Calculated properties

[r2SCAN] CaV2O6 [C2/m] (remark: of the electrons alone, at long wavelengths): optical anisotropy Δn = 0.246
[G₀W₀@r²SCAN, plus r²SCAN's shift by spin-orbit coupling] orthorhombic Ca2Ge, structure relaxed at the r²SCAN level: calculated minimum direct band gap = 0.95 eV
[r²SCAN+rVV10] Na2IrO3 [C2/m]: E_form = -1.40 eV per atom
[r2SCAN] monoclinic F5 Mo1 [C2/m]: E_form = -2.68 eV per atom; vs measured: formation enthalpy = -1387.4 kJ/mol (monoclinic, 298 K)
[an optimally tuned hybrid with spin-orbit coupling] rock-salt RbBr [Fm-3m], geometry optimized at the r²SCAN+rVV10 level: calculated minimum direct band gap = 7.69 eV; vs measured: band gap = 7.7 eV (single crystal)
[HSE06+D3] α-NaVO3 [C2/c]: calculated bandgap = 5.00 eV; vs measured: band gap = 3.1 eV (powder, 295 K, diffuse reflectance)
[r2SCAN] RuO2 [P42/mnm]: V/N = 10.5 Å³ per atom; vs measured: volume = 10.45 Å³/atom (diffraction)
[vdW-DF3-opt2] hexagonal Hf5 Sn3 [P6_3/mcm]: E_form = -0.40 eV per atom
[PET-OMATPES (a learned potential that was trained on r²SCAN), at its own relaxed structure and not DFT's] hexagonal Ga1 Ti2 [P6_3/mmc]: V/N = 16.0 Å³ per atom; vs measured: volume = 16.15 Å³/atom (diffraction)
[G₀W₀@HSE06 with spin-orbit coupling] orthorhombic LaFeO3, lattice parameters and atomic positions from r2SCAN+U: calculated bandgap = 4.26 eV
[vdW-DF3-opt2] Heusler Ru2HfSn: length of lattice vector a = 6.401 Å
[HSE06] Cs2SnP2Se6 [P21/c]: V/N = 35.7 Å³ per atom; vs measured: volume = 32.97 Å³/atom (293 K, diffraction)